First-principles data

At the PBEsol level, Co2Ni2SiGe3 (Pm) shows an electronic density of states near the Fermi level (within about 0.2 eV) of 0.370 states/eV per atom.
According to GLLB-SC, 3R-MoSSe (R3m) (-1% biaxial strain in the (0001) plane) has a calculated direct band gap of 2.071 eV.
Experiment gives CuO (C2/c) a volume of 10.11 Å³/atom (diffraction). At the PET-MAD-S 1.6 (machine-learned potential) level, CuO (P63mc) shows a cell volume per atom of 11.2 Å3/atom.
At the revTPSS level, HgGa5 (P-6m2) shows a calculated bandgap energy of 0.00 eV.
According to PBE, SnGePb6 (P-42m) (ε_biax = -0.75% in the (001) plane) has an electronic density of states near the Fermi level (within about 0.2 eV) of 0.279 states/eV per atom, an E_strained − E_unstrained of 0.389 meV per atom and an average in-plane stress (tensile positive) of -0.231 GPa.
In experiments on unstrained TiO2 (P21/c), the volume is 8.68 Å³/atom (diffraction). According to PET-OMat-S (machine-learned potential), baddeleyite-type TiO2 (P21/c) (-0.8% biaxial strain in the (001) plane) has a cell volume per atom of 9.9 Å3/atom.
According to LDA, SiTiN (Pmn2_1) has an electronic density of states near the Fermi level (within about 0.2 eV) of 0.911 states/eV per atom, an electron spin polarization in an energy window around E_F of -4.97 % and a maximum site-projected spin moment of 0.185 μ_B.
According to WC, a freestanding sheet of SnNiBr4 (using the CoNiBr4 cell parameters) has a net magnetic moment μ of 0.32 Bohr magnetons per atom.
At the optB88-vdW level, β1-NiZn (uniaxially strained by -0.5% along [110]) (remark: without LO-TO splitting) shows a top zone-centre optical mode of 257 cm-1.
At the CHGNet 0.3.0 (machine-learned potential) level, Cu2Sc2S3Se (C2) shows a cell volume per atom of 21.6 Å3/atom.
At the PBE level, FePtNi (Imm2) shows a net magnetic moment μ of 1.25 Bohr magnetons per atom.
At the SCAN level, ZrMoN2 (P-3m1) shows an electronic density of states near the Fermi level (within about 0.2 eV) of 0.300 states/eV per atom.
At the r2SCAN level, Cr2CN (P4/mmm) (remark: not the ground state) shows an electronic density of states near the Fermi level (within about 0.2 eV) of 0.385 states/eV per atom, an avg. Fermi velocity v_F of 2.760 10⁵ m/s, an electron spin polarization in an energy window around E_F of 66.43 % and a maximum site-projected spin moment of 2.339 μ_B.
According to revPBE, VGeO4 (Cmmm) (using the MnGeO4 cell parameters) has a net magnetic moment μ of 0.17 Bohr magnetons per atom.
At the SevenNet-0 (machine-learned potential) level, ScNbC2 (R-3m) (ε_biax = +0.5% in the (0001) plane) shows a cell volume per atom of 12.3 Å3/atom.
Experiment gives NiF2 (P42/mnm) a volume of 11.11 Å³/atom (diffraction). According to MACE-MPA-0 (machine-learned potential), rutile nickel difluoride has a cell volume per atom of 11.3 Å3/atom.
At the PBEsol level, KLiTaNbO6 (R3) shows a cell volume per atom of 12.3 Å3/atom.
According to HSE06@PBE, 1T-hafnium disulphide (P-3m1) (ε_biax = -2.4% in the (0001) plane) has a calculated direct band gap of 2.598 eV.
According to PBEsol, KCrAs2O7 (C2) has an electron band mass of 0.71 m0.
At the r2SCAN level, vacancy-ordered double perovskite cesium hexachlorotellurate shows a calculated direct band gap of 3.079 eV.
According to SCAN, Cu2SiO4 (I-42m) has a calculated bandgap energy of 0.00 eV.
At the PBE level, GaAlAs2 (F-43m) (remark: doubtful: it includes the strain energy of another functional's geometry) shows an E_form of -0.41 eV/atom.
At the vdW-DF2 level, Ba2CaWS6 (I4/m) (ε_biax = +3% in the (100) plane) shows a cell volume per atom of 27.9 Å3/atom.
According to PBE+D3(BJ), HfSSe (Pm) has a minimum first-shell distance around Se of 2.649 Å and a maximum first-shell bond length around selenium of 2.673 Å.
At the MACE-MPA-0 (machine-learned potential) level, LaYAl2O6 (R32) (uniaxially strained by -3% along [0001]) shows a cell volume per atom of 10.6 Å3/atom.
According to PBE, Sc3Ga2AlN6 (P3m1) (ε_biax = +1.5% in the (0001) plane) has a lattice strain perpendicular to the (0001) planes of -1.616 %.
At the PBE level, RuAs2 (ruthenium diarsenide) (Pnnm) (using the RuP2 cell parameters) (remark: doubtful: the gap is so narrow that the bands may be inverted) shows an electron band mass of 0.65 m0.
According to PBE, Li2RhScO4 (P-3m1) has a calculated direct band gap of 1.311 eV.
At the r2SCAN level, Co3Pd2Si10 (C2/m) shows an E_form of -0.32 eV/atom.
According to CHGNet 0.3.0 (machine-learned potential), Ga2AlN3 (P3m1) has a cell volume per atom of 11.3 Å3/atom.
According to vdW-DF-C09, Ir4GeSi3 (R3) has a cell volume per atom of 13.7 Å3/atom.
According to SevenNet-l3i5 (machine-learned potential), Ag4In (P-6m2) (ε_biax = +1.2% in the (0001) plane) has an E_strained − E_unstrained of 1.456 meV per atom and an average in-plane stress (tensile positive) of 0.967 GPa.